Crystal & Space group & Case & Theory & Remark & Result & lab value \\
\hline
PbCd2ZnSe4 & P1, no. 1 & - & DFT (r2SCAN) & - & V/N 27.9 Å3/atom & - \\
Ag2PdAu9 & C2/m, no. 12 & - & WC & doubtful: it includes the strain energy of another functional's geometry & formation energy from the elements -0.06 eV atom⁻¹ & - \\
Mg2Al2Se5 & P-3m1, no. 164 & applied [1-100]–[0001] shear of +4.5% & HSE06+D3 & - & calculated minimum direct band gap 2.196 eV; directionally averaged hole effective mass (harmonic mean) 0.664 m0; energy relative to the unstrained structure 0.804 meV per atom; τ 0.158 GPa & - \\
ScSiO & R-3m, no. 166 & - & DFT-PBEsol & doubtful: the gap is so narrow that the bands may be crossed or inverted & calculated minimum direct band gap 0.875 eV & - \\
NbWMoS6 & P3m1, no. 156 & - & rVV10 & - & minimum optical phonon frequency ω_min at the Γ point (imaginary modes negative) 23.32 1/cm & - \\
cotunnite (PbCl2) & Pnma, no. 62 & applied [010]–[100] shear of +1.5% & DSH & - & calculated VBM–CBM gap 5.54 eV & PbCl2 (Pnma): band gap = 4.86 eV (probably a direct gap, at an unstated temperature, from optical spectra, on microcrystals embedded in NaCl) \\
TaCoSi & Cmcm, no. 63 & - & DFT (r2SCAN) & - & formation energy from the elements -0.60 eV atom⁻¹ & - \\
RuPd3Ir2Si3 & Ima2, no. 46 & - & PET-OMat-S (machine-learned potential) & - & formation energy from the elements -0.52 eV atom⁻¹ & - \\
MgAl2SnO6 & P-3m1, no. 164 & pressurized to 1.5 GPa & PBEsol+D3 & - & V/N 10.8 Å3/atom & - \\
TiAu2Ga & P4/mmm, no. 123 & - & DFT (r2SCAN) & - & V/N 16.9 Å3/atom & - \\
Cu4I3Cl & P-43m, no. 215 & biaxial ε∥ = -0.5%, (001) plane & DFT (r2SCAN) & - & electron effective mass m* 0.21 m0 & - \\
SmAg2Ge2 & I4/mmm, no. 139 & - & PET-OMat-S (machine-learned potential) & - & V/N 20.4 Å3/atom & - \\